Calculated properties

We ran rVV10 on Pb4Te2BrCl3 (Cm) and found that its energy of formation is -0.91 eV/atom. We ran HSE06 on Hf5Al (Cmmm) and found that its energy of formation is -0.09 eV/atom. When Sr2CaInN3 (P4/mmm) is calculated with rSCAN (remark: doubtful: it includes the strain energy of another functional's geometry), the energy of formation is -0.54 eV/atom. We ran MACE-MPA-0 (machine-learned potential) on Ga4SiGeS2 (I-4) and found that its volume is 22.3 Å³/atom. When LiYS2 (R-3m) is calculated with SCAN, the volume is 20.2 Å³/atom. When CaNb2Ir2 (I4/mmm) is calculated with HSE06, the density of states within about 0.2 eV of the Fermi level is 0.419 states/eV per atom, the shear modulus (Hill average) is 58.82 GPa, the Young's modulus (Hill average) is 157.6 GPa, the elastic constant C11 is 254.6 GPa, the elastic constant C12 is 132.9 GPa and the elastic constant C13 is 118.1 GPa. We ran r2SCAN on MgTe (R3m) (+1% (0001) biaxial strain) and found that its lattice constant a is 4.621 Å, its lattice constant c is 33.29 Å, its density is 3.687 g/cm³, its mean distance to the nearest neighbour is 2.806 Å, its shortest distance from Te to its first shell of neighbours is 2.805 Å and its longest distance from Te to its first shell of neighbours is 2.816 Å. Experimentally, unstrained MgTe (wurtzite, P63mc) has a density of 3.85 g/cm³. When hcp Sn (P63/mmc) is calculated with MACE-MPA-0 (machine-learned potential), the volume is 27.5 Å³/atom. As measured, Sn (I41/amd) has a volume of 27.05 Å³/atom (diffraction). When MgZnO2 (C2/m) is calculated with PBEsol, the volume is 9.5 Å³/atom. When Ba2Au (I4/mmm) is calculated with MACE-MPA-0 (machine-learned potential) (remark: without LO-TO splitting), the top optical phonon is 88 cm-1. When TaAs (Immm) (on the lattice of TaSi) is calculated with AM05, the density of states within about 0.2 eV of the Fermi level is 0.581 states/eV per atom and the mean Fermi velocity is 5.192 10⁵ m/s. When TiRhAs (F-43m) (uniaxial strain ε = -1% along [111]) is calculated with evGW@r2SCAN, the calculated smallest direct gap is 1.902 eV. When MoAgNi2 (I4/mmm) is calculated with PET-OMat-S (machine-learned potential), the energy of formation is 0.27 eV/atom. When CuBiTiS4 (Imma) is calculated with r2SCAN, the lowest optical phonon at the zone centre (negative if imaginary) is 41.47 cm⁻¹. We ran PBEsol on Hf2Ti2CN3 (P3m1) and found that its density of states within about 0.2 eV of the Fermi level is 0.320 states/eV per atom, its shear modulus (Hill average) is 151.7 GPa, its Young's modulus (Hill average) is 382.8 GPa, its elastic constant C11 is 519.4 GPa, its elastic constant C12 is 160.3 GPa and its elastic constant C13 is 116.1 GPa. We ran r2SCAN on In4GaAs3Sb2 (R3m) (+0.5% (11-20) biaxial strain) and found that its lowest optical phonon at the zone centre (negative if imaginary) is 27.90 cm⁻¹. We ran HSE06+D3(BJ) on Hf3Te2 (I4/mmm) and found that its volume is 22.8 Å³/atom. When PbF4 (I4/mmm) (ε_biax = +1.5% in the (001) plane, all other strains zero) is calculated with rev-vdW-DF2, the calculated smallest direct gap is 2.081 eV. When Cs3AgMoWO8 (P3m1) is calculated with AM05, the volume is 20.0 Å³/atom. When BaSe2S (P-421m) (-3% uniaxial strain along [100]) is calculated with HISS (remark: without LO-TO splitting), the top optical phonon is 419 cm-1. When MgCdO2 (R3m) (at 2 GPa) is calculated with LDA (remark: without LO-TO splitting), the top optical phonon is 588 cm-1. When LaO2 (C2/m) is calculated with r2SCAN, the energy of formation is -3.14 eV/atom. We ran OFR2 on Sr4SnSe5 (R-3m) and found that its energy of formation is -1.83 eV/atom. We ran optB88-vdW on PdAl2 (Fm-3m) (+3.6% biaxial strain in the (001) plane, other dimensions held) and found that its lowest optical phonon at the zone centre (negative if imaginary) is 187.5 cm⁻¹. When BaScSiF (P4/nmm) (-0.75% biaxial strain in the (100) plane) is calculated with HSE06 (remark: doubtful: the k-points may have missed a band edge, or a crossing of bands), the calculated band gap is 1.42 eV. When ZnAl2S4 (P-42m) is calculated with MACE-MPA-0 (machine-learned potential), the volume is 21.1 Å³/atom. In the lab, ZnAl2S4 (Fd-3m) shows a volume of 17.88 Å³/atom (diffraction). When TiAgB (Cmcm) is calculated with PET-OMAD-S (machine-learned potential), the energy of formation is -0.55 eV/atom. When BaCdTe2 (I-4m2) is calculated with PBEsol, the hole mass (harmonic mean over directions) is 0.226 m_e, the shear modulus (Hill average) is 16.14 GPa, the Young's modulus (Hill average) is 42.45 GPa, the elastic constant C11 is 70.73 GPa and the elastic constant C12 is 14.49 GPa. When KNaTiF6 (P312) (+2% (10-10) biaxial strain) is calculated with PET-OMat-S (machine-learned potential), the volume is 17.7 Å³/atom. When Mg2Pd2Al (Immm) (uniaxial strain ε = +1% along [001]) is calculated with PBEsol, the lowest optical phonon at the zone centre (negative if imaginary) is 84.96 cm⁻¹. We ran HSE06 on MgCdInBi (Pmmm) (-2.4% strain along the [001] axis, no transverse cell relaxation) and found that its density of states within about 0.2 eV of the Fermi level is 0.342 states/eV per atom and its mean Fermi velocity is 10.10 10⁵ m/s. We ran LDA on AuLi3 (Pm-3m) and found that its density of states within about 0.2 eV of the Fermi level is 0.332 states/eV per atom.